Calculated properties

According to PBE, Sb2Se25 (P1, #1) (closely spaced impurity pair) has a calculated energy of the lowest unoccupied state relative to the highest occupied state of 0.000 eV.

At the revPBE level, the neutral Li interstitial (Li_i) in quartz (SiO2) (P3_221, #154) (O-rich environment, 27 atoms per supercell) (remark: doubtful: it includes the strain energy of another functional's geometry) shows an energy of formation of 1.9 eV.

According to PBEsol, BiGaNiIr(100) (Pmn2_1, #31) (5.9 Å thick) has a D(E) averaged from about 0.2 eV below to about 0.2 eV above EF of 0.675 states/eV per atom.

At the PBEsol level, ordered Zr0.5Hf0.5O2 (P-4m2, #115) shows a lattice parameter a of 3.576 Å and a unit-cell parameter c of 5.172 Å.

According to rSCAN, a Sn atom occupying a Si lattice site (SnSi) in tetragonal WSi2 (I4/mmm, #139) (1 out of 18) has a D(E) averaged from about 0.4 eV below to about 0.4 eV above EF of 0.114 states/eV per atom.

At the PBEsol level, Ni4WHf (C2/m, #12) shows a volume per atom of 13 Å3/atom.

According to PBEsol, a neutral Cd vacancy defect (VCd) in ordered Cd0.25Hg0.75Se (P-42m, #111) (32-atom supercell at -0.5% equibiaxial strain parallel to (001), pure elements as reservoirs) has an energy of formation of 2.6 eV.

At the PBE+D3(BJ) level, an As atom occupying a S lattice site (AsS) (site 2 of 4) in Sn3HfS8 (P2/m, #10) (6.25% As doping) (remark: doubtful) shows a net spin magnetic moment per cell of 0.251 μB and a largest atomic spin magnetic moment of 0.065 μB.

At the RPBE level, beta-Ga2O3(100) (11.9 Å thick) shows a valence band maximum below the vacuum level of 6.9 eV.

At the r²SCAN level, ordered Sc0.5In0.5N(010) (Pmmn, #59) (6.9 Å thick) shows a calculated band gap of 1.6 eV.

At the PBEsol level, Co2YGe2(100) (I4/mmm, #139) (5.9 Å thick) shows a work function Φ of 4.2 eV.

At the TPSS level, Hf2Ge (I4/mcm, #140) shows a calculated band gap of 0.0 eV. Experiment gives it a band gap of 0 eV (metallic, no gap).

At the HSE06 level, AlGaPAs (P3m1, #156) shows a calculated maximum gap around the Fermi energy of 1.931 eV and a calculated energy of the lowest unoccupied state relative to the highest occupied state of 1.931 eV.

According to PBE+U, wolframite-type WMnO4 has a largest atomic spin magnetic moment of 4.464 μB. Measurements on it find an ordered moment of 4.42 μB (for Mn).

According to PBE, TiHfPbSrO6 (Pmmm, #47) (remark: doubtful: the cell and its end members may not have kept one structure) has an excess enthalpy over a mechanical mixture of P4/mmm Sr2HfTiO6 and P4/mmm Pb2HfTiO6 of -0.908 meV per atom.

According to MACE-MPA-0 (machine-learned potential), a neutral W vacancy defect (VW) in WTaS2Se2 (P-6m2, #187) (supercell size: 24 atoms, reference: pure elements) (remark: doubtful: it includes the strain energy of another functional's geometry) has an energy of formation of 3.9 eV.